Calculated properties

Compound; Symmetry; observed; Method; Volume [Å³ per atom]
Al5P4As; R3m; -; LDA; 20.6
CoB; Pnma; volume 7.86 Å³/atom (diffraction); PET-OMat-S (machine-learned potential); 7.8
Pt2Mo-type Ni2Mo; -; -; GGA-PBEsol; 11.9
InAl3P2As2; Pm; -; GGA-PBEsol; 22.8
La2GeI2; C2/m; La2GeI2 (P-3m1): volume 37.29 Å³/atom (diffraction); LDA; 35.5
SnPd2Ge; Pmn21; -; LDA; 17.0
TiNiSi; F-43m; TiNiSi (Pnma): volume 13.19 Å³/atom (diffraction); GGA-PBE; 14.5
In6PNAs2Sb2; Cm; -; PET-MAD-S 1.6 (machine-learned potential); 27.2